When rhombohedral CrCoO₃ (R3̄) is calculated with r2SCAN, the shear modulus G is 138 GPa and the Young modulus is 349 GPa. We ran r2SCAN on Ti3W2MoC6 (R-3m) and found that its shear modulus G is 223 GPa and its Young modulus is 545 GPa. We ran r2SCAN on hexagonal Mo₃O₄ (P6₃/m) and found that its shear modulus G is 91 GPa and its Young modulus is 231 GPa. We ran r2SCAN+U on cubic TiPtBa₂O₆ (Fm3̄m) and found that its shear modulus G is 99 GPa and its Young modulus is 251 GPa. When cubic CdCuNb₆ (Pm3̄) is calculated with r2SCAN, the shear modulus G is 56 GPa and the Young modulus is 150 GPa. When trigonal AlCo₂Ge₂ (P3m1) is calculated with LDA, the shear modulus G is 92 GPa and the Young modulus is 234 GPa. We ran r2SCAN+rVV10 on K5(O2)Br3 (Pcca) and found that its shear modulus G is 9 GPa and its Young modulus is 24 GPa. When TbCuTe2 (P3m1) is calculated with r2SCAN+rVV10, the shear modulus G is 27 GPa and the Young modulus is 70 GPa. When triclinic CrMg₃Na₆Si₂O₁₂ (P1) is calculated with r2SCAN+U, the shear modulus G is 34 GPa and the Young modulus is 89 GPa. We ran PBEsol on hexagonal Ti₄P₃S (P6̄m2) and found that its shear modulus G is 84 GPa and its Young modulus is 211 GPa. We ran r2SCAN on orthorhombic RuPo₂ (Pnnm) and found that its shear modulus G is 57 GPa and its Young modulus is 142 GPa. We ran r2SCAN+U on hexagonal Mn₂CoCsO₆ (P6₃/mcm) and found that its shear modulus G is 33 GPa and its Young modulus is 85 GPa. We ran r2SCAN on rhombohedral WTaNa₂O₆ (R3̄) and found that its shear modulus G is 90 GPa and its Young modulus is 224 GPa. When FeMoO3 (R-3) is calculated with r2SCAN+U, the shear modulus G is 75 GPa and the Young modulus is 201 GPa. When tetragonal Mg₃CaGe₄As₈ (P4̄) is calculated with r2SCAN+rVV10, the shear modulus G is 19 GPa and the Young modulus is 50 GPa. We ran r2SCAN+rVV10 on hexagonal Pt₃Zr (P6₃/mmc) and found that its shear modulus G is 100 GPa and its Young modulus is 265 GPa. We ran r2SCAN on trigonal ordered Ge₀.₇₅Si₀.₂₅O₂ (P3₂21) and found that its shear modulus G is 31 GPa and its Young modulus is 75 GPa. When tetragonal ordered Hg₀.₅Zn₀.₅I₂ (I4̄) is calculated with LDA, the shear modulus G is 8 GPa and the Young modulus is 20 GPa. We ran r2SCAN+U on Ag2TiO3 (P-1) and found that its shear modulus G is 17 GPa and its Young modulus is 47 GPa. As measured, VSi2 (P6222) has a shear modulus of 147.9 GPa (single crystal, Hill average of measured single-crystal elastic constants) and a Young's modulus of 331 GPa. When C40 VSi₂ (P6₂22) is calculated with r2SCAN, the shear modulus G is 163 GPa and the Young modulus is 379 GPa. When tetragonal YTe₂ (P4/nmm) is calculated with r2SCAN+rVV10, the shear modulus G is 28 GPa and the Young modulus is 73 GPa. We ran r2SCAN on cubic V₂PbO₇ (Pa3̄) and found that its shear modulus G is 21 GPa and its Young modulus is 56 GPa. We ran r2SCAN on rhombohedral AlH₃ (R3̄c) and found that its shear modulus G is 49 GPa and its Young modulus is 103 GPa. We ran r2SCAN on tetragonal Be₅CuRe₈ (P4/mmm) and found that its shear modulus G is 116 GPa and its Young modulus is 301 GPa. We ran r2SCAN on MgNiRhAl5 (P31m) and found that its shear modulus G is 62 GPa and its Young modulus is 159 GPa. We ran r2SCAN+rVV10 on smithite (AgAsS₂) (C2/c) and found that its shear modulus G is 15 GPa and its Young modulus is 39 GPa. We ran r2SCAN on hexagonal Pt₃Zr₃Hf₂ (P6₃/mcm) and found that its shear modulus G is 52 GPa and its Young modulus is 141 GPa. We ran r2SCAN+rVV10 on tetragonal Pb₄CaSe₅ (I4/m) and found that its shear modulus G is 30 GPa and its Young modulus is 76 GPa. We ran r2SCAN+rVV10 on cubic ordered In₀.₂₅Al₀.₇₅Sb (P4̄3m) and found that its shear modulus G is 29 GPa and its Young modulus is 74 GPa. When chalcopyrite ZnSiSb₂ is calculated with r2SCAN+rVV10, the shear modulus G is 35 GPa and the Young modulus is 88 GPa. When AlSi4As (P3m1) is calculated with r2SCAN+rVV10, the shear modulus G is 58 GPa and the Young modulus is 143 GPa. When rhombohedral WTiC₂ (R3̄m) is calculated with PBEsol, the shear modulus G is 222 GPa and the Young modulus is 544 GPa.